First-principles data

When UCo2Si2 in C2/m is calculated with DFT (r2SCAN), the theoretical band-gap energy is 0.00 eV. We ran DFT (r2SCAN) on monoclinic AgVF$_{6}$ in C2/m and found that its V/N is 14.4 A^3/atom. We ran DFT (r2SCAN) on BiGaO3 in R3c and found that its V/N is 12.2 A^3/atom. We ran DFT (r2SCAN) on the (131) surface of Hf6N5 in C2/m and found that its workfunction is 2.61 eV. We ran DFT (r2SCAN) on CuRh5Sc2B2 in No. 127 and found that its ΔE$_{f}$ is -0.78 eV atom⁻¹. When orthorhombic Mg$_{5}$Zn$_{2}$ in Ibam is calculated with DFT (r2SCAN), the ρ$_{calc}$ is 3.04 g/cc, the energy above the convex hull of competing phases is 19 meV per atom, the cohesive energy E$_{c}$ is 1.69 eV atom⁻¹ and the N(E$_{F}$) is 0.33 per eV per atom. When FeSbTe in P21/c is calculated with r2SCAN+rVV10, the ρ$_{calc}$ is 8.38 g/cc, the energy above the convex hull of competing phases is 77 meV per atom and the cohesive energy E$_{c}$ is 3.39 eV atom⁻¹. Measurements on it find a density of 7.97 g/cm³ (arsenopyrite type, 298 K, X-ray density). When the (10$\bar{1}$) monoclinic Ca$_{3}$Pd$_{7}$Si$_{4}$ surface in C2/m is calculated with DFT (r2SCAN), the surface formation energy is 1.23 J/m^2. When NaYTiO4 in Pbcm is calculated with DFT (r2SCAN), the ΔE$_{f}$ is -3.27 eV atom⁻¹. When the (010) orthorhombic Sr$_{2}$La$_{2}$O$_{5}$ surface in Cmce is calculated with r2SCAN+rVV10, the surface formation energy is 1.13 J/m^2. When interstitial Br in Mn3CoSi4 in R3 is calculated with DFT (r2SCAN) (remark: with one Si atom pushed out of its site), the volume change on inserting one Br atom is 26.1 Å³. When hawleyite (cadmium sulphide) is calculated with DFT (r2SCAN), the ε$_{elec}$ from r2SCAN is 5.49. Measurements on it find an electronic permittivity of 5.27 (zincblende). When the (210) triclinic Mg$_{8}$AlSb$_{7}$F$_{40}$ surface in P1 is calculated with DFT (r2SCAN), the surface formation energy is 0.35 J/m^2. When orthorhombic NdOSe in Cmce is calculated with r2SCAN+D4, the bulk modulus B is 97 GPa. We ran r2SCAN+rVV10 on monoclinic Cd$_{2}$Sn$_{2}$SbAs$_{3}$ in C2 and found that its shear modulus G is 24 GPa and its modulus of elasticity is 62 GPa. When LiCuVO4 in Imma is calculated with DFT (r2SCAN), the magnetization M is 0.00 μ_B/atom. In experiments on it, the saturation moment per atom is 0.1643 μB (single crystal, in a saturating field, along c, 1.3 K, pulsed-field magnetisation). When chalcopyrite magnesium silicon phosphide in I$\bar{4}$2d is calculated with hybrid DFT (HSE06), the lowest antisite pair formation energy is 2.16 eV. We ran DFT (r2SCAN) on tetragonal Y$_{2}$CdGe$_{2}$ in P4/mbm and found that its ρ$_{calc}$ is 6.46 g/cc, its energy above the convex hull of competing phases is -37 meV per atom, its cohesive energy E$_{c}$ is 4.23 eV atom⁻¹ and its N(E$_{F}$) is 0.28 per eV per atom. When tetragonal AgPbCuHgTe$_{4}$ in I$\bar{4}$ is calculated with r2SCAN+rVV10, the shear modulus G is 13 GPa and the modulus of elasticity is 36 GPa. When monoclinic CaY$_{5}$ in Cm is calculated with DFT (LDA), the shear modulus G is 22 GPa and the modulus of elasticity is 55 GPa. We ran DFT (r2SCAN) on ScIn2 in Cmmm and found that its bulk modulus B is 68 GPa. When the (100) orthorhombic strontium bromide iodide surface in Pnma is calculated with r2SCAN+rVV10, the surface formation energy is 0.37 J/m^2. When H in an interstitial position (H$_{\mathrm{i}}$) in MgCu2-type PrNi$_{2}$ is calculated with DFT (r2SCAN) (remark: 4f moments left out), the binding energy of an extra hydrogen atom to the host lattice is 0.29 eV, the volume change on inserting one H atom is 4.7 Å³ and the change in total magnetization of the cell upon insertion of one H atom is 0.00 μ_B. When the (111) cubic Zr$_{4}$Co$_{3}$Ni surface in Im$\bar{3}$m is calculated with DFT (r2SCAN), the surface formation energy is 2.16 J/m^2.